Task: estimate the r2SCAN meta-GGA result for Pd$_{2}$Se$_{3}$ in R$\bar{3}$c.
Answer: ω$_{p}$ 3.51 eV, √⟨v_F²⟩ 4.56 ×10⁵ m/s, ρ$_{0}$ × λ 19.1 ×10⁻¹⁶ Ω m², min. plasma freq. 3.47 eV, highest plasma frequency ω$_{p}$ in any direction 3.52 eV and ρλ product along the best axis 18.5 ×10⁻¹⁶ Ω m²

Task: estimate the r2SCAN meta-GGA result for La2Ir5P3 in Ibam.
Answer: V$_{zz}$ at the La nucleus 8.18 ×10²¹ V/m², (V$_{xx}$ − V$_{yy}$)/V$_{zz}$ at the La site 0.43, La quadrupolar coupling magnitude 40.7 MHz and frequency of the uppermost La NQR line 8.56 MHz

Q: What does r2SCAN+U give for RbPu2Cl5 in I4/mcm?
A: The Pu local moment is 5.47 μ_B.

Q: What does r2SCAN meta-GGA give for SmTaO4 in P2/c?
A: The ΔE(VB1–VB2) is 0.12 eV.

Task: estimate the HSE06 hybrid DFT result for Tl$_{2}$TcI$_{4}$Br$_{2}$ in C2/m.
Answer: calculated E$_{g}$ 1.68 eV

Q: What does r2SCAN+U give for CaMoSbO6 in C2/c?
A: The electron mass parallel to the a-axis is 1.0 m_0 and the effective mass of electrons along the crystallographic b axis is 9.5 m_0.

Q: What does r2SCAN+U give for K$_{3}$NaNi$_{2}$Cl$_{9}$ in P$\bar{3}$m1?
A: The nearest-neighbour bond length d(Ni–Cl) is 2.31 angstrom, the nearest-neighbour bond length d(Na–Cl) is 2.65 angstrom and the nearest-neighbour bond length d(K–Cl) is 3.43 angstrom.

Q: What does r2SCAN meta-GGA give for SrPdPtSn$_{2}$ in P4/nmm?
A: The L* (CIELAB colour) is 84, the a* is -3, the b* coordinate in CIELAB colour space is 14 and the C* (CIELAB color) is 14.

Q: What does r2SCAN meta-GGA give for InVO$_{4}$ (indium vanadate) in I4$_{1}$/amd?
A: The m$_{e}$* is 3.50 m_0.

Q: What does r2SCAN meta-GGA give for Sr$_{2}$PtGa$_{10}$ in I4/mmm?
A: The volume is 20.0 Å3/atom.

Q: What does r2SCAN meta-GGA give for PdPtCu in I4mm?
A: The ω$_{p}$ is 6.18 eV, the √⟨v_F²⟩ is 4.11 ×10⁵ m/s, the ρ$_{0}$ × λ is 6.93 ×10⁻¹⁶ Ω m², the min. plasma freq. is 5.15 eV, the highest plasma frequency ω$_{p}$ in any direction is 6.63 eV and the ρλ product along the best axis is 6.06 ×10⁻¹⁶ Ω m².

Task: estimate the r2SCAN meta-GGA result for HfZr2Ni4Sb4 in I-42m.
Answer: m$_{e}$* in the ab plane 1.3 m_0 and effective mass of electrons along the crystallographic c axis 0.50 m_0

Q: What does HSE06 hybrid DFT give for Pd$_{8}$Sb$_{2}$Se in C2/m?
A: The calculated E$_{g}$ is 0.00 eV.

Q: What does HSE06 hybrid DFT give for Li5FeSi2O8 in C2?
A: The calculated E$_{g}$ is 4.02 eV.

Q: What does r2SCAN meta-GGA give for La$_{2}$Pt$_{8}$Si in Amm2?
A: The interband imaginary permittivity ε″ at 0.5 eV is 54, the interband imaginary permittivity ε″ at 0.75 eV is 42, the interband imaginary permittivity ε″ at 1 eV is 40, the interband imaginary permittivity ε″ at 1.25 eV is 39, the interband imaginary permittivity ε″ at 1.5 eV is 34 and the interband imaginary permittivity ε″ at 2 eV is 24.

Q: What does r2SCAN meta-GGA give for Sc$_{4}$Pt$_{2}$Ag$_{3}$ in P$\bar{3}$m1?
A: The ρλ product along the least favorable axis is 29.5 ×10⁻¹⁶ Ω m².

Task: estimate the r2SCAN meta-GGA result for K3SnF7 in Cm.
Answer: F 2p PDOS per atom integrated over occupied states 5.7 and fluorine 2p band centre (filled states only, valence band top at zero) -1.83 eV

Task: estimate the r2SCAN meta-GGA result for Ca$_{3}$AuGa$_{3}$ in C2/m.
Answer: N(E$_{F}$) 0.67 per eV per atom

Task: estimate the r2SCAN+rVV10 result for Fr2CuBrCl3 in I4mm.
Answer: Cu 3d contribution to N(E$_{F}$) in states per eV per Cu atom 0.44, Br 4p contribution to N(E$_{F}$) in states per eV per Br atom 0.062 and Cl 3p contribution to N(E$_{F}$) in states per eV per Cl atom 0.098

Task: estimate the r2SCAN+rVV10 result for CaCO$_{3}$·6H$_{2}$O in C2/c.
Answer: V$_{zz}$ at the Ca nucleus 2.39 ×10²¹ V/m², (V$_{xx}$ − V$_{yy}$)/V$_{zz}$ at the Ca site 0.10, Ca quadrupolar coupling magnitude 2.35 MHz, frequency of the uppermost Ca NQR line 0.504 MHz, V$_{zz}$ at the C nucleus 3.00 ×10²¹ V/m² and (V$_{xx}$ − V$_{yy}$)/V$_{zz}$ at the C site 0.05

Task: estimate the r2SCAN meta-GGA result for Ta$_{2}$FeSi$_{2}$ in C2/m.
Answer: Ta 5d contribution to N(E$_{F}$) in states per eV per Ta atom 0.54, Fe 3d contribution to N(E$_{F}$) in states per eV per Fe atom 0.80 and Si 3p contribution to N(E$_{F}$) in states per eV per Si atom 0.068

Task: estimate the r2SCAN meta-GGA result for LaZnGa in P6$_{3}$/mmc.
Answer: reflection dip wavelength λ$_{dip}$ 510 nm and R at the reflectance dip 46 %

Task: estimate the r2SCAN meta-GGA result for BaMg$_{2}$Ag$_{2}$Sn$_{2}$ in R$\bar{3}$m.
Answer: average interband ε₂ between 800 and 2500 nm 9.2

Q: What does r2SCAN meta-GGA give for Sr$_{2}$MgOsO$_{6}$ in I4/m?
A: The Os local moment is 0.90 μ_B.

Task: estimate the r2SCAN shifted to the HSE06 gap result for spinel magnesium indium sulfide.
Answer: n(0) 2.37, high-frequency dielectric constant ε$_{∞}$ 5.59, refractive index n (λ = 589 nm) 2.48, photon energy at which the direct absorption coefficient reaches 1 μm⁻¹ 3.49 eV, calculated excess of the optical onset over the energy gap 0.74 eV and photon energy at which the direct absorption coefficient reaches 10 μm⁻¹ 4.17 eV

Q: What does r2SCAN meta-GGA give for Mg$_{3}$Au$_{4}$Ge in R$\bar{3}$m?
A: The ω$_{p}$ is 6.38 eV, the √⟨v_F²⟩ is 9.94 ×10⁵ m/s, the ρ$_{0}$ × λ is 12.5 ×10⁻¹⁶ Ω m², the min. plasma freq. is 5.91 eV, the highest plasma frequency ω$_{p}$ in any direction is 6.60 eV and the ρλ product along the best axis is 11.7 ×10⁻¹⁶ Ω m².

Task: estimate the r2SCAN+U result for Cs$_{2}$MnO$_{4}$ (cesium manganate) in Pnma.
Answer: volume 21.1 Å3/atom
In the lab, it shows a volume of 20.99 Å³/atom (diffraction).

Q: What does r2SCAN meta-GGA give for ZnIn8Bi2 in Immm?
A: The Zn 3d PDOS per atom integrated over occupied states is 10, the barycentre of the filled part of the Zn 3d band referenced to the Fermi energy is -7.53 eV, the In 5s PDOS per atom integrated over occupied states is 1.3, the barycentre of the filled part of the In 5s band referenced to the Fermi energy is -4.77 eV, the In 5p PDOS per atom integrated over occupied states is 1.8 and the barycentre of the filled part of the In 5p band referenced to the Fermi energy is -3.44 eV.

Q: What does r2SCAN shifted to the HSE06 gap give for ScRhO3 in P21/c?
A: The n(0) is 2.58, the high-frequency dielectric constant ε$_{∞}$ is 6.68, the refractive index n (λ = 589 nm) is 2.75, the long-wavelength refractive-index anisotropy is 0.075, the birefringence at 589 nm is 0.095 and the reciprocal dispersive power is 12.

Q: What does r2SCAN+rVV10 give for ScAlCl6 in C2?
A: The hole DOS effective mass is 3.1 m_0, the effective density of states in the valence band at room temperature is 1.3e+20 cm^-3 and the ΔE(VB1–VB2) is 0.07 eV.

Task: estimate the r2SCAN meta-GGA result for YAgAl in Pnma.
Answer: abs. cross section per particle volume (small sphere in water, 400–700 nm) 24 μm²/μm³ and abs. cross section per particle volume (small sphere in water, 700–1350 nm) 6.3 μm²/μm³

Q: What does r2SCAN+rVV10 give for NaAg2SnCl8 in P2/m?
A: The largest sphere-integrated spin magnetic moment is 0.21 μ_B.